Calculated properties

Calculations on hcp La (P63/mmc) (+2% biaxial strain in the (0001) plane) with DFT (PBE) yield a volume of 39 A^3/atom. Experiment gives unstrained La (Fm-3m) a volume of 37.03 Å³/atom (diffraction).
Calculations on ZnSn₂O₅ (Cmcm, no. 63) with DFT (PBEsol) yield a volume of 13 A^3/atom.
With PET-OMAD-S (machine-learned potential), we obtain for Li₂NbTaSe₆ (R3̄, no. 148) a volume of 21 A^3/atom.
With PBE+U, we obtain for Bi₂TiAlO₆ (P4/mmm, no. 123) (9 GPa) a volume of 11 A^3/atom.
Calculations on Ti₂TaNbN₄ (P2/m, no. 10) with DFT (PBE) yield a volume of 10 A^3/atom.
With DFT (PBEsol), we obtain for ScGaN2 (R-3m) a volume of 10 A^3/atom.
With rev-vdW-DF2, we obtain for WTaSe₂Te₂ (P6̄m2, no. 187) (uniaxial [11̄00] strain of +0.8%) a volume of 24 A^3/atom.
Calculations on Ti (P6/mmm) with rev-vdW-DF2 yield a volume of 17 A^3/atom. In the lab, Ti (P63/mmc) shows a volume of 17.66 Å³/atom (diffraction).
Calculations on cubic perovskite caesium cadmium fluoride (Pm3̄m, no. 221) (under biaxial strain of +1% in the (001) plane) with SevenNet-0 (machine-learned potential) yield a volume of 19 A^3/atom.
With GFN1-xTB (tight binding), we obtain for Ga₄SnO₈ (C2/m, no. 12) (under biaxial strain of +1.5% in the (100) plane) a volume of 12 A^3/atom.
Calculations on Ta₂Nb₄AsP₅ (Imm2, no. 44) with DFT (PBEsol) yield a volume of 16 A^3/atom.
Calculations on NbSn3O8 (R-3m) (at 2.5 GPa) with r2SCAN+rVV10 yield a volume of 11 A^3/atom.